Computed values

[r2SCAN] zinc-blende MgSe (F-43m, no. 216): G_Hill = 17.91 GPa, polycrystalline Young's modulus (Hill) = 47.80 GPa, C11 = 61.49 GPa, C12 = 41.48 GPa, C44 = 26.43 GPa
[HSE06] orthorhombic MnNi3Fe4 (Pmmm, no. 47) (remark: doubtful: it relaxed to a cell whose proportions differ from the given one's by over 8%): incompressibility = 144 GPa
[HSE06] CuNiO2 (Pmmm), -0.5% uniaxial strain along [010]: calculated band-gap energy = 0.00 eV; vs observed: CuNiO2 (phase not stated): band gap 2.4 eV (sol-gel film on p-Si)
[PBEsol] orthorhombic perovskite ZrPbO3 (Pbam, no. 55), (001) plane strained biaxially by +1% (remark: doubtful): directional harmonic mean hole mass ⟨1/m_h*⟩⁻¹ = 0.663 m_e
[MACE-MPA-0 (machine-learned potential)] tetragonal SnGe3SSe3 (I4mm, no. 107): average volume per atom = 23.6 Å3/atom
[mBEEF] Rb2AgCuTe2 (P-6m2), on the lattice of K2AgCuTe2: calculated band-gap energy = 0.81 eV
[HSE06] hexagonal PtBa (P63/mmc, no. 194): C44 = 16.63 GPa, ν_VRH = 0.335, aggregate compressional wave velocity V_P = 2.922 km s⁻¹, shear sound speed (polycrystalline) = 1.456 km s⁻¹, Debye temperature Θ_D from the average sound velocity = 155.7 K
[PBEsol] tetragonal ZrCa2O4 (I4/mmm, no. 139): directional harmonic mean hole mass ⟨1/m_h*⟩⁻¹ = 1.363 m_e
[r2SCAN+D3(BJ)] rhombohedral ZrS2 (R-3m, no. 166): average volume per atom = 23.2 Å3/atom
[LDA] Cd6S2Se3Te (Cm), +1.6% biaxial strain in the (001) plane, other dimensions held: calculated band-gap energy = 0.18 eV
[HSE06] trigonal Sr3Ga3Ge2TaO14 (P321, no. 150), (0001) plane strained biaxially by +1%: average volume per atom = 13.8 Å3/atom
[OFR2] rhombohedral UNaO4 (R-3m, no. 166): average volume per atom = 13.1 Å3/atom; vs observed: volume 13.28 Å³/atom (diffraction)